| Compound | Space group | System | Theory | Remark | Maximum zone-center phonon frequency (no LO-TO splitting) [cm^-1] | expt. |
|---|---|---|---|---|---|---|
| Nb3HfS6 | R-3, rhombohedral | - | MACE-MPA-0 (machine-learned potential) | without LO-TO splitting | 358 | - |
| YSF | P6_3mc, hexagonal | - | DFT (r2SCAN) | without LO-TO splitting | 337 | - |
| CSi3 | C2/m, monoclinic | - | DFT-PBEsol | without LO-TO splitting | 825 | - |
| HfPdPb | F-43m | - | DFT-PBEsol | without LO-TO splitting | 178 | - |
| InZnAg2 | Cmmm, orthorhombic | - | BEEF-vdW | without LO-TO splitting | 151 | - |
| GaY3O6 | Cmc2_1, orthorhombic | at 8 GPa | hybrid DFT (HSE06) | without LO-TO splitting | 710 | - |
| LiH2I | Pmmn, orthorhombic | - | BEEF-vdW | without LO-TO splitting | 4471 | - |
| BiRh2Ti2As | P-4m2, tetragonal | - | PET-OMAD-S (machine-learned potential) | without LO-TO splitting | 286 | - |
| Ni10FeMn | C2/m, monoclinic | - | DFT-PBEsol | without LO-TO splitting | 308 | - |
| Ba3HfZr2O9 | P-3m1 | - | DFT (r2SCAN) | without LO-TO splitting | 787 | - |
| Al5P2As2Sb | Imm2, orthorhombic | - | DFT-PBEsol | without LO-TO splitting | 424 | - |
| Ga4Co6VMn | C2/m, monoclinic | - | DFT-PBEsol | without LO-TO splitting | 301 | - |
| SnGeTe4 | P-42c | - | DFT-PBEsol | without LO-TO splitting | 241 | - |
| AlAg2Co3 | C2/m, monoclinic | - | EAM (force field) | without LO-TO splitting | 299 | - |
| L12 CoNi3 | - | +2.4% biaxial strain in the (001) plane | SOGGA | without LO-TO splitting | 293 | - |
| Kr | P6_3/mmc, hexagonal | at 1 GPa | rVV10 | without LO-TO splitting | 86 | - |
| Zr4Ti2B3C | C2, monoclinic | on the lattice of Hf2Zr4B3C | DFT (r2SCAN) | without LO-TO splitting | 538 | - |
| AlNi2Si2 | P-3m1, trigonal | - | DFT-PBEsol | without LO-TO splitting | 411 | - |
| HgZnBe2S4 | P-42m, tetragonal | +1% biaxial strain in the (001) plane | N12-SX | without LO-TO splitting | 548 | - |
| Sn3Ge2Si3 | P3m1 | at 2 GPa | DFT (r2SCAN) | without LO-TO splitting | 384 | - |
| alpha-Li2O | - | +2.25% shear strain between [001] and [110] | r2SCAN+D3(BJ) | without LO-TO splitting | 568 | unstrained Li2O (antifluorite, Fm-3m): highest zone-centre phonon 520 cm⁻¹ (powder, Raman spectroscopy) |
| Al2S2IBr | Cm, monoclinic | +1.2% shear strain between [010] and [100] | PET-OMat-S+D3(BJ) (machine-learned potential) | without LO-TO splitting | 481 | - |
| C15 Co2Nb | - | - | DFT-PBEsol | without LO-TO splitting | 367 | - |
| RuLaNAs | P4/nmm, tetragonal | - | DFT-PBEsol | without LO-TO splitting | 643 | - |